Computed values

monoclinic hafnium platinum sulfide (HfPtS4) (P2/m), biaxially strained by -0.8% in the (001) plane by PBE+D3(BJ) => atomic volume 20 Å³ per atom
tetragonal VNbCN (P4/mmm), biaxially strained by +1.2% in the (001) plane by PBEsol => atomic volume 10 Å³ per atom
KLaTi2O6 (P4/mmm) by PBE (remark: doubtful: it includes the strain energy of another functional's geometry) => total energy with respect to the Pmm2-ordered phase 18.87 meV/atom
rhombohedral Co3PdFe3 intermetallic (R3) by r2SCAN => density of states N(E) averaged over approximately E_F ± 0.2 eV 0.655 states/eV per atom, spin polarisation near the Fermi level -63.85 %, maximum local spin moment 2.893 Bohr magnetons
hexagonal Cr6GaBi intermetallic (P-6m2) by PBE => net magnetization 0.1 Bohr magnetons per atom
monoclinic Ga7P4As3 (Cm) by PBEsol => electron effective mass 0.07 m_e
Al3GaO6 (Cm), +1.5% biaxial strain in the (010) plane by HSE06@PBE => theoretical electronic band gap 5.2 eV [expt.: Al3GaO6 (alloy, R-3c): band gap 7.88 eV (film, XPS energy-loss onset)]
orthorhombic tin hafnium oxide (SnHfO4) (Cmmm) by r2SCAN => atomic volume 12 Å³ per atom